{"formula": "Mo", "xc": "AM05", "V/N [Å³/atom]": 15, "measured": "volume 15.59 Å³/atom (diffraction)"}
{"formula": "orthorhombic Nb1 Zn2 Zr1", "sg": "Amm2", "xc": "r2SCAN", "V/N [Å³/atom]": 17}
{"formula": "hexagonal K6 Te4 Zn1", "sg": "P63mc", "case": "(0001)-plane biaxial strain: +2%", "xc": "PBE", "V/N [Å³/atom]": 41}
{"formula": "2H delafossite CuInO2", "xc": "PET-OMAD-S (machine-learned potential)", "V/N [Å³/atom]": 14, "measured": "CuInO2 (R-3m): volume 13.60 Å³/atom (diffraction)"}
{"formula": "monoclinic Fe1 S2 Se2 Ti2", "sg": "C2/m", "xc": "SevenNet-0 (machine-learned potential)", "V/N [Å³/atom]": 18}
{"formula": "tetragonal Co3 Ni1 Si8", "sg": "I4/mmm", "case": "(001)-plane biaxial strain: +2%", "xc": "SCAN", "V/N [Å³/atom]": 13}
{"formula": "In1 Sb1", "xc": "PBE", "V/N [Å³/atom]": 37, "measured": "volume 33.85 Å³/atom (diffraction)"}
{"formula": "fluorite-type CoSi2", "case": "uniaxial strain ε = -1.5% along [110]", "xc": "MACE-MPA-0 (machine-learned potential)", "V/N [Å³/atom]": 13, "measured": "unstrained CoSi2 (Fm-3m): volume 12.87 Å³/atom (diffraction)"}
{"formula": "Ge3Si5C5Sn3", "sg": "R3m", "case": "+3% biaxial strain in the (0001) plane", "xc": "PBE", "V/N [Å³/atom]": 18}
{"formula": "tetragonal Al1 Hf2 K1 O6", "sg": "P4/mmm", "xc": "r2SCAN", "V/N [Å³/atom]": 13}
{"formula": "monoclinic ordered Sn1.5Ge0.5SiN4", "sg": "Pm", "xc": "PBEsol", "V/N [Å³/atom]": 14}
{"formula": "rhombohedral ordered MnS0.5Te0.5", "sg": "R-3m", "case": "uniaxial strain ε = -2.4% along [0001]", "xc": "PBEsol", "V/N [Å³/atom]": 18}